Calculated properties

Within r²SCAN, Ba2CaO3 in C2/c (+3.6% shear strain between [001] and [010]) (remark: without LO-TO splitting) is found to have a highest phonon wavenumber at q = 0 (without LO–TO splitting) of 565 cm⁻¹.
Within GGA-PBEsol, Sc2Rh4ZnGa in P4/mmm is found to have a volume of 14.5 Å3/atom.
Within DFT-LDA, InGaSbP in P4/nmm (remark: doubtful: it includes the strain energy of another functional's geometry) is found to have a formation enthalpy of 0.07 eV per atom.
Ba5Se4Te in I4/m (on the lattice of Sr5Se4Te) was studied in r²SCAN, where its frequency of the lowest Γ-point optical mode (negative values denote imaginary frequencies) equals 47.16 cm⁻¹.
Si4Ge3C in P-43m was studied in AM05, where its D(E) averaged from about 0.4 eV below to about 0.4 eV above E_F equals 0.123 states/eV per atom and its mixing energy relative to SiC and SiGe in the F-43m structure equals 266.0 meV/atom.
RbNa2P in Pmmn was studied in PBEsol+D3(BJ) (remark: doubtful), where its hole effective mass (harmonic mean over directions) equals 1.304 mₑ.
HfPb2 in P2_1/m was studied in OFR2, where its calculated energy band gap equals 0.00 eV.
Within PET-OMat-S (machine-learned potential), TiNiCo5 in P4/mmm (remark: without LO-TO splitting) is found to have a highest phonon wavenumber at q = 0 (without LO–TO splitting) of 272 cm⁻¹.
Within r²SCAN, Mg2HgZn2S5 in R3m (remark: doubtful) is found to have a lattice thermal conductivity parallel to c (300 K) of 0.658 W/(m K).
Within BLYP, ScRuNiIn in F-43m is found to have a formation enthalpy of -0.37 eV per atom.
Within PET-OMat-S (machine-learned potential), NaInS2 in R-3m is found to have a formation enthalpy of -0.88 eV per atom.
AuGaTe2 in I-42d was studied in PET-OMat-S (machine-learned potential), where its volume equals 31.3 Å3/atom.
Within MACE-MPA-0 (machine-learned potential), Sr2ZnO3 in Immm (remark: without LO-TO splitting) is found to have a highest phonon wavenumber at q = 0 (without LO–TO splitting) of 430 cm⁻¹.
ZrTaWMo in Pm was studied in r²SCAN+rVV10, where its formation enthalpy equals 0.07 eV per atom.
monoclinic silver carbonate (at 8 GPa) was studied in r²SCAN, where its unit cell dimension a equals 2.972 Å, its b-axis lattice constant equals 9.474 Å, its unit-cell edge length c equals 4.776 Å, its theoretical density equals 6.811 g/cc, its average distance from each atom to its closest neighbor equals 1.599 Å and its minimum first-shell coordination distance d_min of O equals 1.281 Å. In experiments on Ag2CO3 (P21/m), a = 4.852, b = 9.549, c = 3.254 Å (295 K, synchrotron X-ray powder diffraction, on the paper's own axes). In experiments on Ag2CO3 (monoclinic, P21/m) at ambient pressure, the density is 6.077 g/cm³ (293 K).
Pb3GeO8 in P-4m2 was studied in r²SCAN, where its volume equals 14.6 Å3/atom.